When a (001)-oriented surface of Ti6CN3 (space group P21/m, monoclinic) (8.3 Å slab) is calculated with HSE06, the calculated band gap is 0.0 eV. When a (010)-oriented surface of AlGa2BAs4 (space group Cm, monoclinic) (9.6 Å slab) is calculated with HSE06, the calculated band gap is 1.2 eV. We ran LDA on RuCoV2 (space group P4/mmm, tetragonal) and found that its calculated band gap is 0.0 eV. When BiBaLiICl5 (space group P1, triclinic) is calculated with PBEsol, the calculated band gap is 3.4 eV. We ran SCAN+rVV10 on MoZr3N6 (space group Cmc21, orthorhombic) and found that its calculated band gap is 1.9 eV. When Zn2Ca3Si4 (space group C2/m, monoclinic) is calculated with HISS, the calculated band gap is 0.0 eV. When a (001)-oriented film of Cu4NiPt4 (approximately 7 Å thick, indexed in the unit cell of the ordered structure) is calculated with WC, the calculated band gap is 0.0 eV. We ran HSE06 on a (010)-oriented film of Ag2Sr2Ge (thickness ≈ 12 Å, indices referred to the ordered cell, Au substituted for the outermost Ag) and found that its calculated band gap is 0.0 eV. We ran HSE06@PBE on a (11-20)-oriented surface of KO3Br (space group R3m, rhombohedral) (11.9 Å slab) and found that its calculated band gap is 5.5 eV. We ran HSE12s on CdBeSe2 (space group Pmc21, orthorhombic) and found that its calculated band gap is 2.6 eV. When the (11-20) surface of HgZn4Se2Te3 (space group R3m) (8.5 Å film) is calculated with HISS, the calculated band gap is 2.5 eV. We ran HISS on TaTi2Hf3N6 (space group C2/m, monoclinic) and found that its calculated band gap is 0.0 eV. When MoV2Ti (space group Fm-3m, cubic) is calculated with HSEsol, the calculated band gap is 0.0 eV. When Ba2GeO2S2 (space group P21/m, monoclinic) is calculated with HSE06, the calculated band gap is 4.1 eV. We ran HSEsol on a (100)-oriented surface of AgKSe (space group P4/nmm, tetragonal) (4.4 Å slab) and found that its calculated band gap is 1.4 eV. When In4Rh2IrBa (space group C2/m, monoclinic) is calculated with PBEsol, the calculated band gap is 0.0 eV. When the (001) surface of Au2Cu (space group I4/mmm) (11.0 Å film) is calculated with HSE06, the calculated band gap is 0.0 eV. We ran HSEsol on the (110) surface of Y3Ru2Zn (space group P4/mmm) (9.6 Å film) and found that its calculated band gap is 0.0 eV. We ran WC on a (001)-oriented film of GaAg6Au5 (~12 Å thick ({110} of the parent tetragonal lattice), outermost Ag replaced by Cd) and found that its calculated band gap is 0.0 eV. When Bi2HgHf6 (space group P-62m, hexagonal) is calculated with r2SCAN, the calculated band gap is 0.0 eV. When the (111) surface of MnSb2 (space group Pa-3) (11.2 Å film) is calculated with PBEsol, the calculated band gap is 0.0 eV. When the (0001) surface of TaRh3 (space group P63/mmc) (11.0 Å film) is calculated with r2SCAN, the calculated band gap is 0.0 eV. We ran HSE06@PBE on ordered CdSe0.75Te0.25 (space group Cm, monoclinic) and found that its calculated band gap is 1.1 eV. We ran PBEsol on a (0001)-oriented surface of ilmenite-type SnZnO3 (space group R-3, rhombohedral) (18.7 Å slab) and found that its calculated band gap is 1.7 eV. In the lab, bulk SnZnO3 (R-3) shows an optical gap of 3.7 eV (at an unstated temperature, by optical absorption).